Calculated properties

Task: estimate the RPBE+D3 result for InGaSeTe (R3m) (+2.4% biaxial strain in the (0001) plane).
Answer: elastic strain energy 7.619 meV atom⁻¹ and mean in-plane normal stress in the tension-positive convention 1.662 GPa

Q: What does GGA-PBE give for ordered Ge0.5Si3Sn0.5C3 (R3m, no. 160)?
A: The electronic density of states near the Fermi level (within about 0.4 eV) is 0.127 states/eV per atom.

Q: What does r²SCAN give for rock-salt SnTe (Fm-3m, no. 225) (biaxially strained by +2% in the (110) plane)?
A: The volume is 33.2 Å3/atom.
As measured, unstrained SnTe (Fm-3m) has a volume of 31.45 Å³/atom (diffraction).

Q: What does GGA-PBE give for CrVO3 (R32)?
A: The lattice parameter a is 4.923 angstrom, the lattice constant c is 14.10 angstrom, the ρ is 5.080 g/cm³, the ⟨dNN⟩ is 1.969 angstrom, the minimum distance from O to its nearest neighbors is 1.966 angstrom and the maximum first-shell O–neighbour separation r_max is 2.049 angstrom.

Task: estimate the PET-OMat-S (machine-learned potential) result for BiThTe (P4/nmm, no. 129).
Answer: enthalpy of formation -0.90 eV/atom

Q: What does rev-vdW-DF2 give for SnReS4 (P2/m) (at 4 GPa)?
A: The calculated Eg is 0.00 eV.

Task: estimate the HSE03 result for ordered In0.125Ga0.375Al0.5N (Cm, no. 8).
Answer: calculated Eg 3.14 eV

Task: estimate the r²SCAN result for Cu3GaN (Pm-3m) (at 5 GPa).
Answer: electronic density of states near the Fermi level (within about 0.2 eV) 0.356 states/eV per atom

Q: What does SevenNet-l3i5 (machine-learned potential) give for GaInS3 (R32, no. 155) (biaxially strained by +1.6% in the (0001) plane)?
A: The volume is 21.3 Å3/atom.

Q: What does EAM (force field) give for TiTa (Cmmm) (-2.4% uniaxial strain along [100], other dimensions held) (remark: without LO-TO splitting)?
A: The highest optical phonon frequency at Γ is 255 1/cm.

Task: estimate the MACE-MPA-0 (machine-learned potential) result for ordered Ge0.875Sn0.125 (P3m1, no. 156).
Answer: volume 24.9 Å3/atom

Q: What does MACE-MPA-0 (machine-learned potential) give for half-Heusler BiCoZr (ε_[001] = -1.5%, uniaxial)?
A: The volume is 19.8 Å3/atom.

Task: estimate the MACE-MPA-0 (machine-learned potential) result for ordered Sn0.25Ge0.625Si0.125 (R3m, no. 160) (biaxially strained by -1% in the (0001) plane).
Answer: elastic strain energy 1.659 meV atom⁻¹ and mean in-plane normal stress in the tension-positive convention -1.046 GPa

Q: What does r²SCAN give for GaAlS3 (C2/m, no. 12) (remark: doubtful: it includes the strain energy of another functional's geometry)?
A: The enthalpy of formation is -0.93 eV/atom.

Task: estimate the LDA result for CdI2-type HfS2 (biaxially strained by +1.6% in the (0001) plane).
Answer: volume 21.3 Å3/atom

Q: What does GGA-PBE give for alpha-AlLiO2?
A: The hole effective mass (harmonic mean over directions) is 1.790 m_0.

Task: estimate the MACE-MPA-0+D3(BJ) (machine-learned potential) result for Lu2MgO4 (I4/mmm, no. 139) (6 GPa) (remark: without LO-TO splitting).
Answer: highest optical phonon frequency at Γ 979 1/cm

Q: What does PET-OMAD-S (machine-learned potential) give for ZrCl (P63mc) (remark: doubtful: it includes the strain energy of another functional's geometry)?
A: The enthalpy of formation is -0.97 eV/atom.
Experimentally, ZrCl (R-3m) has a formation enthalpy of -63 kcal/mol (single crystal, 298.15 K).

Task: estimate the GGA-PBE result for layered TiLiO2 (R-3m, no. 166) (ε_[1-100] = -1.6%, uniaxial).
Answer: DOS(EF) 0.399 states/eV per atom, Fermi velocity averaged over the Fermi surface 4.273 10⁵ m/s, elastic strain energy 1.665 meV atom⁻¹ and σ (uniaxial, tension positive) -4.335 GPa

Task: estimate the LDA+U result for KCrO2 (C2/m).
Answer: maximum atom-resolved spin moment 2.912 Bohr magnetons

Task: estimate the rigid-ion Morse (force field) result for t-ZrO2 (ε_[001] = +1.2%, uniaxial) (remark: doubtful: this method may have relaxed the cell to another structure than the given one).
Answer: elastic strain energy 3.100 meV atom⁻¹ and σ (uniaxial, tension positive) 7.488 GPa

Task: estimate the LDA result for a two-dimensional crystal of SnSTe (fixed MoSTe cell) (remark: doubtful).
Answer: work function 5.84 eV

Task: estimate the PBE0@PBE result for a two-dimensional crystal of GeSb2SeTe3 (+1.2% in-plane uniaxial strain perpendicular to the shortest lattice vector).
Answer: calculated Eg 1.48 eV

Task: estimate the MACE-MPA-0 (machine-learned potential) result for ordered FeSe0.5Te0.5 (P-6m2, no. 187).
Answer: volume 17.4 Å3/atom